{"compound": "cubic SRO", "system": "under an applied pressure of 2.5 GPa", "method": "PBE", "V/N [Å^3/atom]": 12.3, "experimental value": "SrRuO3 (Pnma) at ambient pressure: volume 12.08 Å³/atom (diffraction)"}
{"compound": "corundum-type titanium(III) oxide", "method": "GFN1-xTB (tight binding)", "V/N [Å^3/atom]": 9.5, "experimental value": "volume 10.53 Å³/atom (diffraction)"}
{"compound": "CuSe", "space_group": "P4/nmm", "system": "+0.8% uniaxial strain along [110]", "method": "PBE+D3(BJ)", "V/N [Å^3/atom]": 18.1, "experimental value": "unstrained CuSe (P63/mmc): volume 19.31 Å³/atom (diffraction)"}
{"compound": "ZrSiC2", "space_group": "P6_3mc", "system": "biaxially strained by -0.75% in the (0001) plane", "method": "PET-OMAD-S (machine-learned potential)", "V/N [Å^3/atom]": 13.1}
{"compound": "ilmenite-type NaNbO3", "space_group": "R-3", "method": "PBE+D3(BJ)-ATM", "V/N [Å^3/atom]": 12.9, "experimental value": "volume 12.83 Å³/atom (diffraction)"}
{"compound": "hcp Rh", "space_group": "P63/mmc", "system": "at 4.5 GPa", "method": "PBEsol", "V/N [Å^3/atom]": 13.5, "experimental value": "Rh (Fm-3m) at ambient pressure: volume 13.75 Å³/atom (diffraction)"}
{"compound": "TiGeO4", "space_group": "Cmmm", "method": "rigid-ion Morse (force field)", "V/N [Å^3/atom]": 9.9}
{"compound": "FeCoPt", "space_group": "Imm2", "method": "CHGNet 0.3.0 (machine-learned potential)", "remark": "doubtful: it relaxed to a cell whose proportions differ from the given one's by over 8%", "V/N [Å^3/atom]": 12.9}